First-principles data

Crystal, Symmetry, Case, Theory, Remark, Result, experiment
Ga4N3P, Cm, -, DFT (LDA), -, V/N 13.1 Å³ per atom, -
Ni4Sr3BaSi4, I4mm, pressure: 4 GPa, PET-MAD-S 1.6 (machine-learned potential), -, lowest zone-centre optic mode frequency (negative when imaginary) 91.78 cm^-1, -
Pt4Si3Ge, Pm, [001] axis strained uniaxially by -3%, DFT-r2SCAN, -, lattice parameter a 5.700 Å; unit-cell edge length b 3.682 Å; lattice constant c 5.828 Å; mass density 12.72 g cm⁻³; mean nearest-neighbor separation 2.420 Å; shortest center-to-vertex distance in the Pt coordination polyhedron 2.398 Å, -
Ni2B, I4/mcm, +1.2% uniaxial strain along [001], OFR2, -, V/N 8.6 Å³ per atom, unstrained Ni2B (I4/mcm): volume 8.82 Å³/atom (diffraction)
ZnAu2Ni, P4mm, -, PET-OMat-S (machine-learned potential), without LO-TO splitting, highest-frequency Γ mode without LO–TO splitting 207 cm^-1, -
α-SnSe, Pnma, -0.8% uniaxial strain along [100], r²SCAN+rVV10, -, computed bandgap 0.88 eV, "unstrained SnSe (orthorhombic, Pnma): band gap 0.9 eV"
SnIn, P4/mmm, -, DFT-PBEsol, -, lowest zone-centre optic mode frequency (negative when imaginary) 30.86 cm^-1, -
BiAuOTe, P4/nmm, at the lattice parameters of AgBiOTe, DFT-r2SCAN, -, mean nearest-neighbor separation 2.639 Å; ⟨d⟩ from the Au site to its 8 NNs 2.905 Å, -
TiAl, Pnma, -, AM05, doubtful: it includes the strain energy of another functional's geometry, ΔEf -0.39 eV/atom, "TiAl (L10 (γ), P4/mmm): formation enthalpy -75.3 kJ/mol (298 K)"
Co2LuB2, Fddd, -, HSE12s, -, DOS near EF (about ±0.2 eV) 0.283 states/eV per atom, -
In4Sr, I4/mmm, at the lattice parameters of KIn4, DFT-r2SCAN, -, "DOS near EF (about ±0.2 eV) 0.265 states/eV per atom; Drude plasma energy ħω_p averaged over directions 4.425 eV; ab-plane unscreened plasma frequency 5.050 eV; Drude plasma energy ħω_p along the c axis 2.785 eV; bulk resistivity × MFP, directional mean 24.72 10⁻¹⁶ Ω m²; in-plane ρλ product 19.58 10⁻¹⁶ Ω m²", -
MgPbSSe, C2/m, -, DFT-PBEsol, -, effective mass of electrons 0.28 m_0, -
GaZrHf, P4/nmm, -, DFT-HSE06, -, V/N 20.6 Å³ per atom, -
AgPd, Pmmn, -, PET-OMAD-S (machine-learned potential), -, compression modulus 150 GPa, -
Ti6CSb2, P-62m, -, vdW-DF-C09, -, DOS near EF (about ±0.2 eV) 0.966 states/eV per atom, -
B2NP, P-4m2, -2% uniaxial strain along [001], r²SCAN+D4, -, computed lowest direct bandgap 0.607 eV, -
BiYLu2O6, R3, -, DFT-r2SCAN, doubtful: two programs disagree under PBEsol, mass density 8.544 g cm⁻³; lattice constant c 14.93 Å, -
ZnNiRhAl, Imm2, -, DFT-PBEsol, -, V/N 12.4 Å³ per atom, -
Ca4MgO5, I4/m, -, DFT-PBEsol, -, V/N 12.8 Å³ per atom, -
Ga6CdZn2W3, Fmmm, -, DFT-HSE06, -, ΔEf 0.13 eV/atom, -
Sn8Ca3Ba, R32, -, DFT-r2SCAN, -, DOS near EF (about ±0.4 eV) 0.229 states/eV per atom, -
LiTl2GaF6, P-3m1, -, DFT-PBEsol, -, C11 45.70 GPa; C12 24.34 GPa; C13 7.14 GPa; C33 73.91 GPa; C44 -0.88 GPa, -
WTeO6, R-3, -, DFT (LDA), -, lowest zone-centre optic mode frequency (negative when imaginary) 180.5 cm^-1; mean clamped-ion dielectric constant 5.964; static refractive index n(0) averaged over directions 2.442; Δn (ne − no) 0.076, -
MgGeN2, R-3m, +0.5% uniaxial strain along [11-20], DFT-PBEsol, without LO-TO splitting, highest-frequency Γ mode without LO–TO splitting 669 cm^-1, -
ScZr3Y4P4, C2/m, -, DFT-r2SCAN, -, V/N 20.8 Å³ per atom, -
Sn2La, P-3m1, at the lattice parameters of SrSn2, SG4, -, lowest zone-centre optic mode frequency (negative when imaginary) 89.15 cm^-1, -
SeF4, P21, pressure: 1 GPa, SCAN0, -, computed lowest direct bandgap 6.799 eV, -
VPd2Pt, P4/mmm, -0.8% biaxial strain in the (100) plane, SevenNet-l3i5 (machine-learned potential), -, V/N 14.9 Å³ per atom, -
NbSn2Te6, C2/m, -, r²SCAN+rVV10, -, ΔEf -0.25 eV/atom, -
wolframite-type InVO4, P2/c, "+1.5% biaxial strain in the (100) plane, other dimensions held", DFT-r2SCAN, -, lowest zone-centre optic mode frequency (negative when imaginary) 71.58 cm^-1; mean clamped-ion dielectric constant 6.180; static refractive index n(0) averaged over directions 2.486, -
Zr3SSe5, P3m1, under biaxial strain of -1% in the (0001) plane, rVV10, -, computed bandgap 0.20 eV, -
Bi2In2NiAg, F222, -, PBEsol+DMFT, -, long-time d-shell moment in the paramagnet (maximum over sites) 0.077 Bohr magnetons; largest unscreened (instantaneous) d-shell local moment 0.974 Bohr magnetons; effective mass enhancement 1.166, -